First-principles data

Compound  Space group  Case  Theory  Remark  Result  lab value
Fe  Fm-3m, #225  -  GGA-PBE  doubtful  DOS within ~0.2 eV of E<sub>F</sub> 1.627 states/eV per atom; mean carrier speed at the Fermi energy 3.773 10⁵ m/s  -
InGaN<sub>2</sub>  R-3m, #166  (010) surface, 7.9 Å thick  r²SCAN  -  calculated electronic band gap 0.0 eV  In0.5Ga0.5N (alloy, wurtzite, P63mc): band gap 1.75 eV (film, 295 K, optical absorption)